Computed values

[r2SCAN0] MgZnO2 (P4/nmm, tetragonal), at 2 GPa: calculated minimum direct energy gap = 6.071 eV; vs lab value: MgZnO2 (alloy, P63mc): band gap = 4.5 eV (film)